Computed values

BaSrZn6In (P-3m1), P-3m1 order with 0% unlike pairs | PBEsol | V/N: 21.2 Å³ per atom
MgTaRuAu (F-43m) | r2SCAN | density: 12.80 g/cm³ | mean nearest-neighbor separation: 2.768 angstrom | a: 6.393 angstrom | mean distance d_avg of the 8 nearest atoms from the Au site: 2.768 angstrom
BiSb3SeTe5, atomically thin sheet, uniaxial ΔL/L0 = +1% along the in-plane direction orthogonal to a shortest lattice vector | r2SCAN | a: 4.272 angstrom | unit-cell parameter b: 7.501 angstrom | mean nearest-neighbor separation: 2.936 angstrom | thickness d from the bottommost to the topmost atom: 7.502 angstrom | minimum distance from Te to its nearest neighbors: 2.931 angstrom | longest Te–X distance (X = first-shell neighbor): 3.375 angstrom
SrFe2Se4 (I4/m), +2.4% (001) biaxial strain, out-of-plane dimension fixed | r2SCAN | calculated E_gap: 0.00 eV
strontium copper oxychloride (I4/mmm), uniaxial [110] strain of +3% | r2SCAN | a: 4.013 angstrom | c-axis length: 15.60 angstrom | density: 4.520 g/cm³ | mean nearest-neighbor separation: 2.423 angstrom | minimum distance from Cu to its nearest neighbors: 2.007 angstrom | longest Cu–X distance (X = first-shell neighbor): 2.007 angstrom; vs observed: unstrained Sr2CuO2Cl2 (K2NiF4-type body-centred tetragonal, I4/mmm): a = 3.972, c = 15.613 Å (300 K, neutron diffraction)
Mg3Y2Lu2Co2 (P2/m) | HSE06 | calculated E_gap: 0.00 eV
Ti10Mn8FeRu (I4/mmm) | PBEsol (remark: doubtful) | magnetization M: 0.23 μ_B/atom
Co5Al6 (Immm) | r2SCAN | heat of formation: -0.48 eV/atom
OsCl4 (Cmmm), +2% biaxial strain in the (001) plane, other dimensions held | HSE06+D3 | magnetization M: 0.00 μ_B/atom
Pd2Pt2Ni3 (Cmmm) | r2SCAN | magnetization M: 0.50 μ_B/atom
C18H4I4N4S4 (P-1) | rVV10 | min. optical phonon freq. at Γ (imag. as negative): 26.91 1/cm
Sr2IrPt (R3m), in the unit cell of Sr2IrNi | r2SCAN | DOS near EF (about ±0.2 eV): 0.974 states/eV per atom | avg. Fermi velocity vF: 3.433 10⁵ m/s
Pb5CdSe3S3 (P4/mmm) | r2SCAN (remark: doubtful) | average electronic part of the relative permittivity: 14.45 | long-wavelength index of refraction (isotropic average): 3.802
HfZr2S5Te (P1), (001) plane strained biaxially by +1% | HSE06+D3 | calculated E_gap: 1.52 eV
europium hydride chloride (P4/nmm), uniaxial [110] strain of -0.5% | PET-OMat-S (machine-learned potential) | strain energy per atom: 0.097 meV/atom | σ (uniaxial, tension positive): -0.337 GPa
C4H6N6O3 (C2/c), +2.4% (001) biaxial strain, out-of-plane dimension fixed | HISS | calculated smallest direct gap: 4.100 eV
BaHgZn2 (R3m), on the lattice of BaMgZn2 | OFR2 | DOS near EF (about ±0.2 eV): 0.773 states/eV per atom | avg. Fermi velocity vF: 4.552 10⁵ m/s
LaGe3 (P63/mmc) | PET-OMat-S (machine-learned potential) | heat of formation: -0.49 eV/atom
MgZrRuRh (P4/nmm) | r2SCAN | DOS near EF (about ±0.4 eV): 0.407 states/eV per atom
Zr5NbC5 (C2/m), uniaxial [001] strain of +1.5% | r2SCAN | V/N: 13.9 Å³ per atom
FePtPd3Cu3 (Pmm2) | EAM (force field) | shear modulus (VRH average): 47.76 GPa | Hill Young's modulus EH: 129.2 GPa | VRH Poisson's ratio: 0.352 | longitudinal sound speed in the polycrystalline material: 4.188 km/s | aggregate shear-wave velocity VS: 2.002 km/s | θD from the mean sound velocity: 283.2 K
RbMg4Sb3 (P4/mmm), +0.5% uniaxial strain along [001] | PBEsol | mh* (harmonic average over directions): 0.528 m_0 | strain energy per atom: 0.071 meV/atom | σ (uniaxial, tension positive): 0.150 GPa
Mn2GeSn (P4/mmm), in the unit cell of Mn2GeAl | PBEsol | mean nearest-neighbor separation: 2.468 angstrom | mean distance d_avg of the 14 nearest atoms from the Sn site: 2.725 angstrom
Y3MoS6 (R-3) | PBEsol (remark: not the ground state) | spin polarization near EF: 31.49 % | largest local magnetic moment (spin contribution): 1.581 μB